DFT results

## NaLiSe2 (space group P-6m2)
TPSS results
volume: 22.8 Å^3/atom

## I6KRb2Y (space group No. 148)
DFT-PBEsol results
volume: 47.3 Å^3/atom

## AgF6K (space group No. 166), under 4.5 GPa
DFT-PBEsol results
static dielectric constant ε_0: 5.2

## BaInAu2Zn (space group I-4m2)
DFT-HSE06 results
wavenumber of the lowest-lying optical phonon at the Brillouin zone centre (negative if imaginary): 51.04 cm-1

## Bi2S3Sb2Te3 (space group No. 166)
r2SCAN+D3(BJ) results
wavenumber of the lowest-lying optical phonon at the Brillouin zone centre (negative if imaginary): 16.12 cm-1

## BCa3N3 (space group No. 123)
DFT-r2SCAN results
formation energy per atom: -1.27 eV/atom

## F6PbPd (space group No. 148), (0001)-plane biaxial strain: +1%
DFT-PBEsol results
remark: doubtful: two programs disagree under PBEsol
volume: 16.5 Å^3/atom

## RhTi4Zr (space group No. 123), lattice fixed to that of Hf4ZrRh
HISS results
theoretical band gap E_g: 0.00 eV

## Ge3S2Se3Sn2 (space group No. 160), uniaxial strain ε = -1.5% along [0001]
DFT-r2SCAN results
theoretical lowest direct band-gap energy E_dir: 0.403 eV

## IrV5 (space group No. 65)
MACE-MPA-0 (machine-learned potential) results
Voigt–Reuss–Hill shear modulus: 75.57 GPa
Young's modulus (Voigt–Reuss–Hill average): 203.4 GPa
ν_H: 0.345
polycrystalline P-wave velocity: 5.923 km/s
polycrystalline transverse sound velocity: 2.878 km/s
Debye temperature from elastic wave velocities: 403.8 K

## CoInMn2 (space group No. 99)
PBEsol+SOC results
magnetic moment per atom: 1.91 μB per atom
expt.: CoInMn2 (F-43m): saturation moment per atom = 0.475 μB (polycrystal, 5 K, SQUID)

## α-arsenic
r2SCAN+D3(BJ) results
remark: without LO-TO splitting
highest Γ-point phonon frequency: 260 cm-1
expt.: highest zone-centre phonon = 257 cm⁻¹ (A1g mode, crystalline As, Raman spectroscopy)

## MgTe3Zn2 (space group No. 36)
DFT-HSE06 results
volume: 30.6 Å^3/atom

## BiInO6Sr2 (space group No. 12)
DFT-r2SCAN results
theoretical band gap E_g: 1.32 eV

## AuGaHg2S4 (space group No. 121)
DFT-r2SCAN results
remark: without LO-TO splitting
highest Γ-point phonon frequency: 324 cm-1

## K3NaS4Ti (space group No. 215)
DFT-HSE06 results
theoretical band gap E_g: 2.50 eV